| Compound | Space group | Case | Theory | Remark | Result | measured |
|---|---|---|---|---|---|---|
| TcRb3O4 | I-42m | - | HLE17 | doubtful | directionally averaged hole effective mass (harmonic mean) 9.113 m_e | - |
| In2Sb2S3Te3 | P2/m | - | rev-vdW-DF2 | - | E_f -0.31 eV per atom | - |
| HgPbSe2 | P4/mmm | - | TASK | - | DOS near E_F (about ±0.2 eV) 0.246 states/eV per atom | - |
| Ag2HgSiS3Te | Cm | -1% biaxial strain in the (010) plane | HSE06 | - | cell parameter a 8.163 Å; cell parameter along the b axis 8.124 Å; lattice constant c 7.077 Å; crystal density 5.688 g/cm³; mean nearest-neighbor separation 2.335 Å; minimum first-shell distance around Si 2.126 Å | - |
| Zn2Al3GaTe8 | C2 | - | r2SCAN | - | average volume per atom 31.0 Å3/atom | - |
| Pd3Ge | Pmmn | - | BEEF-vdW | - | DOS near E_F (about ±0.4 eV) 0.463 states/eV per atom | - |
| Pb2MgSeTe2 | I4/mmm | - | PBEsol | without LO-TO splitting | maximum zone-center phonon frequency (no LO-TO splitting) 252 cm^-1 | - |
| AuNiZr2 | Pmc21 | - | HSE06 | - | E_f -0.46 eV per atom | - |
| Fe4PtPdNi2 | Cmmm | at 10 GPa | HSE03 | - | net magnetic moment μ 1.80 μ_B/atom | - |
| Al5NAs2Sb2 | Cm | - | r2SCAN | - | average volume per atom 23.0 Å3/atom | - |
| Mn2NbTe6 | C2/m | +1.6% biaxial strain parallel to (010) | PBEsol+DMFT | - | largest long-lived d-shell local moment in the paramagnetic state 2.912 μ_B; largest unscreened (instantaneous) d-shell local moment 3.206 μ_B | - |
| WMn3O6 | R-3 | - | r2SCAN | not the ground state | average volume per atom 11.9 Å3/atom | volume = 11.96 Å³/atom (diffraction) |
| D019 InTi3 | P63/mmc | -1% biaxial strain parallel to (0001) | r2SCAN | - | DOS near E_F (about ±0.2 eV) 0.869 states/eV per atom; E(ε) − E(0) 3.243 meV atom⁻¹; avg. in-plane stress (+ = tension) -2.497 GPa | - |
| AlNi2 | I4/mcm | - | r2SCAN | - | calculated bandgap energy 0.00 eV | - |
| Mn4FePt3 | Pmmm | - | SevenNet-l3i5 (machine-learned potential) | doubtful: it relaxed to a cell whose proportions differ from the given one's by over 8% | E_f -0.27 eV per atom | - |
| Nb2KCsO6 | Amm2 | - | PBEsol | - | softest optical mode frequency at q = 0 (negative if unstable) 95.11 cm^-1; ε_∞ (isotropic average) 5.218; zero-frequency electronic refractive index (directional average) 2.284 | - |